PBE run on FeSi-type RuSi (P2₁3) finished: compression modulus = 208 GPa
PBEsol run on Ga₂In₂As₃Sb (Pm), (001) in-plane biaxial strain of +3% finished: E_strained − E_unstrained = 16.20 meV atom⁻¹, mean in-plane stress (negative in compression) = 3.090 GPa
GW (G₀W₀@PBE) run on wurtzite AlP (P6₃mc), -1% axial strain in the [11̄00] direction finished: calculated minimum direct energy gap = 3.342 eV [experiment: unstrained AlP (zincblende, F-43m): smallest direct gap 3.63 eV (at zone centre, extrapolated to 0 K)]
rev-vdW-DF2 run on HfWS₂Te₂ (P6̄m2), (0001) in-plane biaxial strain of -3% finished: volume per atom = 22 Å^3/atom
AM05 run on ZrHfO₄ (P4̄m2) finished: calculated Eg = 4.2 eV
PBE run on orthorhombic ZnSiN₂ (Pna2₁), +0.5% axial strain in the [100] direction finished: effective mass of electrons = 0.33 m_e
MACE-MPA-0 (machine-learned potential) run on InAlO3 (Pm-3m) finished: volume per atom = 10 Å^3/atom
PET-MAD-S 1.6 (machine-learned potential) run on Hf₂Ba₂N₃F₃ (P4mm) (remark: doubtful: it relaxed to a cell whose proportions differ from the given one's by over 8%) finished: compression modulus = 80 GPa
GFN1-xTB (tight binding) run on SnSi₇ (R3), (112̄0) in-plane biaxial strain of -3% finished: E_strained − E_unstrained = 19.53 meV atom⁻¹, mean in-plane stress (negative in compression) = -5.158 GPa
LDA run on CoVSi (F4̄3m), (001) in-plane biaxial strain of +1% finished: volume per atom = 13 Å^3/atom [experiment: unstrained CoVSi (Pnma): volume 12.23 Å³/atom (293 K, diffraction)]
PBE run on HfTa2Mo2C5 (C2/m), +4.5% shear strain between [100] and [010] finished: average nearest-neighbor distance = 2.166 Å, minimum distance from Mo to its nearest neighbors = 2.145 Å, distance from Mo to its farthest first-shell neighbor = 2.350 Å
PBEsol run on YAlO3 (Pnma), -1% uniaxial strain along [001] finished: unit-cell parameter a = 5.345 Å, unit-cell parameter b = 7.386 Å, lattice constant c = 5.111 Å, mass per unit volume = 5.395 g/cm^3, average nearest-neighbor distance = 1.967 Å, minimum distance from Y to its nearest neighbors = 2.232 Å [experiment: YAlO3 (orthorhombic, Pnma): density 5.35 g/cm³ (single crystal, undoped); YAlO3 (perovskite, Pnma): a = 3.68 Å (cubic or pseudocubic cell, on the paper's own axes)]
PBE run on Sn5S4Se (C2/m) finished: volume per atom = 26 Å^3/atom
PBE run on NiNa₅SO₂ (P4/mmm) finished: near-Fermi-level density of states (DOS, window half-width ≈ 0.2 eV) = 0.612 states/eV per atom, spin polarisation near the Fermi level = -100 %, highest spin magnetic moment among all atomic sites = 0.757 Bohr magnetons
PBE+D3(BJ) run on NbSe2Br2 (C2/m) (remark: doubtful) finished: εs = 8
HSE03 run on GaInSSe, 2D sheet, +2% uniaxial strain along the shortest lattice vector, other dimensions fixed (remark: doubtful) finished: conduction band minimum below the vacuum level = 4.5 eV
HSE06 run on Sn₂CdMgO₄ (P4mm) finished: calculated minimum direct energy gap = 1.948 eV
HSE06@PBE run on Hf3Sn3N8 (P-6), at 10 GPa finished: calculated Eg = 2.0 eV
PBEsol run on WMn₃O₆ (R3) (remark: doubtful) finished: formation energy = -1.7 eV/atom
r2SCAN run on Cu₃PS₄ (P2₁) finished: calculated Eg = 0.0 eV
LDA run on Mg2CuZnO4 (Amm2) finished: magnetization M = 0.1 Bohr magnetons per atom
PBE run on hexagonal La2O3 (P-3m1) finished: volume per atom = 17 Å^3/atom [experiment: La2O3 (Ia-3): volume 18.62 Å³/atom (diffraction)]
PBE run on Mg3SSeTe (P3m1), at 1 GPa finished: ΔV/V0 = -2.204 %
LDA run on ZnCd₂Se₃ (Imm2) finished: volume per atom = 25 Å^3/atom
PBEsol run on Al3PSb2 (I-4m2) finished: volume per atom = 26 Å^3/atom
LDA run on TaSe₂ (C2/m) (remark: doubtful: it includes the strain energy of another functional's geometry) finished: formation energy = -0.8 eV/atom
r2SCAN run on Hf3Zr2S10, sheet, +0.5% uniaxial strain along a shortest lattice vector finished: orientationally averaged effective hole mass (harmonic average) = 0.282 m_e, E_strained − E_unstrained = 0.209 meV atom⁻¹, 2D uniaxial stress σ (positive in tension) = 0.410 N/m
HSEsol run on TiS₃, 2D sheet finished: calculated Eg = 1.1 eV
rev-vdW-DF2 run on Pt₂Si (P6̄2m), (0001)-plane biaxial strain: -4.5%, cell clamped out of plane finished: calculated Eg = 0.0 eV
PBEsol run on AuNaSe (P4/nmm) finished: volume per atom = 21 Å^3/atom
PBEsol run on GaScYN₃ (Imm2), lattice parameters set to YScInN₃ values finished: average nearest-neighbor distance = 2.225 Å, mean distance d_avg of the 6 nearest atoms from the Ga site = 2.325 Å
MACE-MPA-0 (machine-learned potential) run on In₂KCP (P4mm), (110) in-plane biaxial strain of -1.5% finished: E_strained − E_unstrained = 2.172 meV atom⁻¹, mean in-plane stress (negative in compression) = -0.819 GPa